First-principles data

Crystal, Symmetry, Functional, Calculated band gap [eV], experimental value
InN (indium mononitride), -, r2SCAN0, 1.39, "band gap 0.7 eV (300 K, direct)"
orthorhombic CSi₃Sn₂, "Imm2, #44", vdW-DF-cx, 0.00, -
hexagonal trisodium bismuthide, "P6₃/mmc, #194", HSEsol, 0.22, "Na3Bi (6-layer polytype, P63/mmc): band gap 0.07 eV (film, 4 layers, 4.5 K, scanning tunnelling spectroscopy)"
monoclinic Hg₂S₃Se₂Zn₃, "Cm, #8", r2SCAN meta-GGA, 0.30, -